Simulation summary

At the DFT (PBEsol) level, ordered In₀.₈Al₀.₂P in R3m shows a formation energy from the elements of -0.3 eV/atom.
At the DFT-LDA level, Y₂CN₂O₂ in P3̄m1 (lattice fixed to that of Lu₂CN₂O₂) shows a direction-averaged optical dielectric constant of 4.178, a static refractive index n(0) averaged over directions of 2.044 and a birefringence n∥ − n⊥ relative to the optic axis of 0.306.
According to HSEsol, SrCaRu2Si2 in P4mm has a V/N of 21 Å3/atom.
According to r2SCAN meta-GGA, Ti₂V₂CN₃ in Pm has a density ρ of 5.699 g/cm3, a mean NN distance of 2.046 Å, a cell parameter a of 5.138 Å, a unit-cell parameter b of 2.951 Å, a unit-cell parameter c of 5.148 Å and a conventional unit cell angle β of 110.0 deg.
At the r2SCAN meta-GGA level, CsZnSbBr5Cl in P1 shows a Br–neighbour distance averaged over the 2 closest atoms of 2.728 Å.
At the r²SCAN+rVV10 level, iron bismuth niobium oxide (Fe₂BiNbO₆) in R3 shows a density ρ of 7.121 g/cm3, a mean NN distance of 2.029 Å, a cell parameter a of 5.526 Å, a unit-cell parameter c of 13.48 Å and a mean distance d_avg of the 3 nearest atoms from the Fe site of 2.076 Å.
According to WC, scandium zinc tin nitride (Sc₂ZnSnN₄) in Pm has a theoretical direct gap Eg,dir of 0.919 eV.
According to PBEsol+D3(BJ), ordered SrS₀.₅Te₀.₅ in P4/mmm has a theoretical band gap of 1.7 eV.
According to PET-OMat-S (machine-learned potential), indium gallium aluminum nitride (In₂GaAlN₄) in P3m1 has a V/N of 14 Å3/atom.
According to PBEsol+DMFT, HfFeIrIn intermetallic in F4̄3m (-1.2% biaxial strain parallel to (110)) has a largest long-lived d-shell local moment in the paramagnetic state of 0.384 μ_B, a largest instantaneous d-shell magnetic moment of 1.752 μ_B and a quasiparticle mass enhancement factor m*/mb of 1.635.
According to DFT (PBEsol), Ir₄BiSb₃P₄ in P1 has a V/N of 19 Å3/atom.
According to HISS, BaPdZn₂ intermetallic in R3m has a N(E) within ~0.2 eV of EF of 0.484 states/eV per atom and a Fermi velocity averaged over the Fermi surface of 6.525 10⁵ m/s.
At the SevenNet-l3i5 (machine-learned potential) level, W₃Mn intermetallic in Fm3̄m shows an isotropic shear modulus μ (Hill approximation) of 55.26 GPa, a Young's modulus E in the Hill approximation of 154.7 GPa, a C11 of 266.7 GPa, a C12 of 252.6 GPa, a C44 of 152.0 GPa and a νH of 0.400.
At the r²SCAN+rVV10 level, scandium palladium phosphide (ScPdP) in P6̄2m shows a formation energy from the elements of -1.3 eV/atom.
At the PET-MAD-S 1.6 (machine-learned potential) level, MgYAuGa intermetallic in F4̄3m shows a bulk modulus K of 70 GPa.
According to DFT (PBEsol), TiRuCoGa intermetallic in F4̄3m (pressurized to 2 GPa) has a theoretical band gap of 0.0 eV.
At the r2SCAN meta-GGA level, ordered Ga₀.₅Al₀.₅N in Pmc2₁ shows a V/N of 11 Å3/atom.
At the DFT (PBEsol) level, MoRu2RhAl2 in P4mm shows a basal-plane ρλ of 7.113 10⁻¹⁶ Ω m², an out-of-plane (c-axis) ρλ product of 36.72 10⁻¹⁶ Ω m², a νH of 0.300, a polycrystalline P-wave velocity of 6.505 km s⁻¹, a shear sound speed (polycrystalline) of 3.478 km s⁻¹ and an elastic Debye temperature θD of 485.4 K.
At the BEEF-vdW level, lanthanum lead oxide (LaPbO) in P4/nmm (remark: doubtful) shows a N(E) within ~0.4 eV of EF of 0.316 states/eV per atom.
At the r2SCAN meta-GGA level, zirconium hafnium titanium oxide (Zr₂Hf₃TiO₂) in Imm2 shows a density ρ of 9.907 g/cm3, a mean NN distance of 2.224 Å, a cell parameter a of 4.862 Å, a unit-cell parameter b of 6.263 Å, a unit-cell parameter c of 8.782 Å and a Ti–neighbour distance averaged over the 2 closest atoms of 2.120 Å.
At the r2SCAN meta-GGA level, K2Zn2STe2 in C2/m shows a hole effective mass mh* harmonically averaged over directions of 0.509 m0 and a frequency of the highest optical mode at Γ in the computed cell of 356.0 1/cm.
According to DFT (PBEsol), ordered Si₀.₁₂₅Ge₀.₈₇₅ in R3 (remark: doubtful; metallic, and in good metals electrons carry most of the heat; the lattice part leaves out scattering by electrons, so may be too high) has a phonon thermal conductivity κph in the plane normal to c at 300 K of 4.261 W m⁻¹ K⁻¹.
At the SevenNet-l3i5 (machine-learned potential) level, ZrTi2N in Cmmm (remark: without LO-TO splitting) shows a maximum zone-center phonon frequency (no LO-TO splitting) of 490 1/cm.
According to HSE06+D3(BJ), 1T-Sc2CCl2 in P-3m1 has a theoretical direct gap Eg,dir of 1.990 eV.
At the PET-OMat-S (machine-learned potential) level, 10H-SiC in P3m1 (-0.5% biaxial strain in the (10-10) plane) shows a total energy per atom referenced to zero strain of 0.876 meV per atom and an average of the two in-plane principal stresses (tension taken as positive) of -2.713 GPa.
At the PET-OMAD-S (machine-learned potential) level, ordered CdS₀.₂₅Se₀.₇₅ in Pmn2₁ (pressurized to 3 GPa) shows a V/N of 26 Å3/atom.
According to HSE06 hybrid DFT, Ni₇Au intermetallic in Fm3̄m (remark: doubtful: the cells may be in different spin or electronic states, so their differences needn't come from the stated change) has a net magnetization of 0.9 Bohr magnetons per atom.
In the lab, SrZrO3 (Pnma) shows a volume of 13.79 Å³/atom (diffraction). According to MACE-MPA-0 (machine-learned potential), strontium zirconium oxide (SrZrO₃) in P2₁/m has a V/N of 19 Å3/atom.
At the LDA (VWN) level, TaNb5S6 in P-31m shows a N(E) within ~0.4 eV of EF of 0.620 states/eV per atom.
At the DFT-LDA level, lithium bismuth sulfide (LiBiS₂) in R3̄m (+0.75% biaxial strain parallel to (0001)) shows a V/N of 20 Å3/atom.
At the r²SCAN+SOC level, LaCd3Al2 in P6/mmm shows a V/N of 23 Å3/atom.
At the r2SCAN meta-GGA level, CoFe₂Cu₂ intermetallic in P2/m shows a net magnetization of 1.5 Bohr magnetons per atom.